DFT results

We ran hybrid DFT (HSE06) on rhombohedral RbBiSe₂ in R3̄m, No. 166 and found that its calculated E_g (direct) is 2.12 eV.

We ran r2SCANh on orthorhombic Cu₂MoO₄ in Fddd, No. 70 and found that its calculated E_g (direct) is 2.36 eV, its calculated band-gap energy (incl. SOC) is 2.33 eV, its calculated density is 4.63 g/cm^3 and its energy relative to the most stable decomposition products is 55 meV per atom.

When rhombohedral Ga₄C₃ in R3̄m, No. 166 is calculated with hybrid DFT (HSE06), the calculated E_g (direct) is 2.13 eV, the calculated band-gap energy (incl. SOC) is 1.09 eV, the calculated density is 6.06 g/cm^3 and the energy relative to the most stable decomposition products is 494 meV per atom.

We ran hybrid DFT (HSE06) on orthorhombic Sr₂PdO₃ in Immm, No. 71 and found that its calculated E_g (direct) is 2.29 eV.

We ran hybrid DFT (HSE06) on orthorhombic BiMg₂VO₆ in Cmcm, No. 63 and found that its calculated E_g (direct) is 4.69 eV.

We ran hybrid DFT (HSE06) on monoclinic GeSi₂Se₆ in C2/c, No. 15 and found that its calculated E_g (direct) is 2.08 eV.

When trigonal TlPt₂Se₃ in P3̄m1, No. 164 is calculated with hybrid DFT (HSE06), the calculated E_g (direct) is 0.88 eV and the calculated band-gap energy (incl. SOC) is 0.50 eV.

We ran hybrid DFT (HSE06) on Ag2MgSnTe4 in I-42m and found that its calculated E_g (direct) is 0.84 eV.

We ran r2SCAN+rVV10 on monoclinic Ga₂AlTe₃ in C2/m, No. 12 and found that its calculated E_g (direct) is 1.60 eV.

We ran HSE06+D3 on orthorhombic DyAsTe in Pnma, No. 62 (remark: 4f levels left out) and found that its calculated E_g (direct) is 0.62 eV and its calculated band-gap energy (incl. SOC) is 0.47 eV.

We ran hybrid DFT (HSE06) on cubic Tm₃Au₃Bi₄ in I4̄3d, No. 220 (remark: 4f levels left out) and found that its calculated E_g (direct) is 0.86 eV.

When monoclinic TlBSe₃ in Cc, No. 9 is calculated with hybrid DFT (HSE06), the calculated E_g (direct) is 2.13 eV.

We ran DFT (r2SCAN) on trigonal SrCu₂GeSe₄ in P3₁21, No. 152 and found that its calculated E_g (direct) is 0.84 eV.

When monoclinic Ag₂HgSnTe₃S in Cm, No. 8 is calculated with hybrid DFT (HSE06), the calculated E_g (direct) is 0.53 eV.

We ran hybrid DFT (HSE06) on monoclinic SmMoO₄Br in C2/m, No. 12 (remark: 4f levels left out) and found that its calculated E_g (direct) is 3.15 eV and its calculated band-gap energy (incl. SOC) is 2.73 eV.

Measurements on Bi2GeTe4 (R-3m) find a band gap of 0.2 eV (0 K). We ran hybrid DFT (HSE06) on rhombohedral Bi₂GeTe₄ in R3̄m, No. 166 and found that its calculated E_g (direct) is 1.03 eV.

When triclinic La₂B₄O₉ in P1̄, No. 2 is calculated with hybrid DFT (HSE06), the calculated E_g (direct) is 6.91 eV and the calculated band-gap energy (incl. SOC) is 6.89 eV.

When monoclinic TlGe₃SbTe₅ in Cm, No. 8 is calculated with hybrid DFT (HSE06), the calculated E_g (direct) is 0.45 eV and the calculated band-gap energy (incl. SOC) is 0.14 eV.

Measurements on PtO2 (P-3m1) find a band gap of 1.8 eV (nanostructure, quoted from Jin et al.) and a density of 10.2 g/cm³. When alpha-platinum dioxide in P6₃mc, No. 186 is calculated with HSE06+D3, the calculated E_g (direct) is 3.78 eV, the calculated band-gap energy (incl. SOC) is 3.22 eV, the calculated density is 10.98 g/cm^3 and the energy relative to the most stable decomposition products is 86 meV per atom.

We ran DFT (r2SCAN) on monoclinic Sb₂O₅ (antimony(V) oxide) in C2/c, No. 15 (spin-restricted) and found that its calculated E_g (direct) is 1.40 eV.

We ran hybrid DFT (HSE06) on antiperovskite lithium oxybromide in Pm3̄m, No. 221 and found that its calculated E_g (direct) is 5.90 eV.

When orthorhombic ordered Sn₀.₇₅Ge₀.₂₅O₂ in Immm, No. 71 is calculated with hybrid DFT (HSE06), the calculated E_g (direct) is 2.84 eV and the calculated band-gap energy (incl. SOC) is 2.84 eV.

When triclinic NiAlW₂O₈ in P1, No. 1 is calculated with r2SCAN+U, the calculated E_g (direct) is 1.43 eV and the calculated band-gap energy (incl. SOC) is 1.30 eV.

We ran hybrid DFT (HSE06) on Y3U2O10 in C2/m and found that its calculated E_g (direct) is 1.79 eV.